First-principles data

Within r2SCAN, Cu4Sn11Te13 (space group P-3m1) is found to have an E_f of -0.2 eV atom⁻¹.
Within r2SCAN, PaZr5N6 (space group C2/m) is found to have an E_f of -1.9 eV atom⁻¹.
Within r2SCAN+rVV10, Cs3Sb2Br9 (cesium antimony bromide) (space group P-3m1) is found to have an E_f of -1.3 eV atom⁻¹.
Within r2SCAN, In2Bi3 (space group I-43d) is found to have an E_f of 0.2 eV atom⁻¹.
NaSrCdAlS4 (space group Pc) was studied in r2SCAN, where its E_f equals -1.5 eV atom⁻¹.
Si3B3O9N (space group R32) was studied in r2SCAN, where its E_f equals -2.6 eV atom⁻¹.
NaCd11In2 (space group Ibam) was studied in r2SCAN, where its E_f equals 0.0 eV atom⁻¹.
Within r2SCAN, MgTi2O5 (magnesium dititanate) (space group Cc) is found to have an E_f of -3.3 eV atom⁻¹. Experimentally, MgTi2O5 (Cmcm) has a formation enthalpy of -2509 kJ/mol (298 K, NIST-JANAF thermochemical tables).